[r²SCAN+U] Ca3Ni2V(P2O7)3 [P-1]: compression modulus = 86 GPa
[r²SCAN] K3Cu3As2S6 [R32], (11-23) surface (remark: perhaps lowered by a distortion): surface formation energy = 0.08 J m-2
[r²SCAN] (0 2 1)-oriented ZrSi2 surface [Cmcm], slab: large: r²SCAN ΔE_ads(H) = -0.63 eV
[HSE06] LiBe2InTe4 [Pmn21]: atomic volume = 27.1 Å3/atom
[band alignment (HSE06, as a correction to r²SCAN+rVV10)] (11-26)-oriented Ba2Sr2ZnTiSb2O12 surface [R-3], against: water (remark: about 0.7 eV less on a face of like energy): HSE06 limiting driving force for water splitting at pH 7 on the most stable surface = 1.28 eV
[r²SCAN] KSr2Hf2TiON5 [P4/nmm]: flatness of the crystal's equilibrium form = 3.81
[r²SCAN] CsNb14V9Mo2Cr12Si6Te2 [P-6m2]: atomic volume = 15.9 Å3/atom
[r²SCAN+rVV10] In19Se18 [P-3m1]: atomic volume = 31.6 Å3/atom
[r²SCANh] PbLa3Mo6O24 [P1]: bandgap calculated with spin–orbit coupling (SOC) = 2.33 eV, theoretical density = 5.17 g/cm³, energy above the lowest-energy combination of other phases = 31 meV per atom
[r²SCAN+rVV10] MnIn23As8Se23Br [Cm]: energy above the lowest-energy combination of other phases = 26 meV per atom, DOS at the Fermi level = 0.00 per eV per atom
[r²SCAN] Co2FeTl [Cmcm]: net magnetization = 1.68 μB/atom
[r²SCAN+rVV10] LaBO3 [C2/c], (010) surface: ionisation potential from a semi-local functional = 6.36 eV, depth of the conduction band minimum below the vacuum level in semilocal DFT = 1.06 eV
[r²SCAN] Mn2FeIr5 [Amm2]: formation energy = -0.23 eV atom⁻¹
[HSE06] Cd3BeO4 [Pmn21]: atomic volume = 13.2 Å3/atom
[r²SCAN] Ni3S8 [R-3] (remark: the magnetic order is undecided): net magnetization = 0.10 μB/atom
[r²SCAN+U] PbMo3O6(PO4)2 [P21/m]: net magnetization = 0.00 μB/atom
[r²SCAN] TlCaB5O10 [P21/c], (100) surface, on: anion: ΔE_H* (anion site) = -1.54 eV
[HSE06] NaNb3Mo2O14 [R32]: calculated E_gap = 4.15 eV
[r²SCAN] Rb3Y3Se4S2 [Cmcm]: theoretical density = 4.23 g/cm³, energy above the lowest-energy combination of other phases = 4 meV per atom, atomisation energy per atom = 4.63 eV atom⁻¹
[r²SCAN+U] NaV2O4 [Pmmn]: atomic volume = 11.9 Å3/atom [experimental value: NaV2O4 (C2/c): volume 11.58 Å³/atom (293 K, diffraction)]
[r²SCAN] Ca5Ge2Te2 [Cmce]: formation energy = -1.29 eV atom⁻¹
[r²SCAN] Zr3N4 [C2/m]: average surface energy of the equilibrium crystal shape = 1.26 J m-2, proportion of the equilibrium particle surface occupied by the dominant facet type = 47 %, flatness of the crystal's equilibrium form = 1.13, Wulff shape elongation = 1.13, Wulff crystal sphericity = 0.85, ΔE_f (5 nm particle) = -1.642 eV atom⁻¹
[PBEsol] (0 0 1)-oriented VRe4B3 surface [I4/mcm]: work function = 5.20 eV
[r²SCAN+rVV10] La4As3H3 [I-43d]: theoretical density = 6.51 g/cm³, atomisation energy per atom = 4.54 eV atom⁻¹
[r²SCAN] (20-25)-oriented Sr2Pd6Si surface [R-3m]: surface formation energy = 1.23 J m-2
[r²SCAN] ReAl2 [Immm]: calculated E_gap = 0.00 eV
[r²SCAN] MoB2O6 [P-1]: compression modulus = 36 GPa
[r²SCAN] Cr2SnF8 [P-1]: elastic shear modulus = 21 GPa, modulus of elasticity = 49 GPa
[r²SCAN] (11-20)-oriented MgCu2Be3 surface [P6/mmm]: surface formation energy = 1.92 J m-2
[r²SCAN] HfNb2O6 [P42/mnm]: net magnetization = 0.00 μB/atom
[r²SCAN+rVV10] (01-12)-oriented TlIn3(BO3)4 surface [R-3c]: ionisation potential from a semi-local functional = 7.53 eV, depth of the conduction band minimum below the vacuum level in semilocal DFT = 4.79 eV
[r²SCAN] Cr3MnFe4Al8Si8H [P1], no spin: theoretical density = 4.97 g/cm³, atomisation energy per atom = 4.22 eV atom⁻¹, DOS at the Fermi level = 0.57 per eV per atom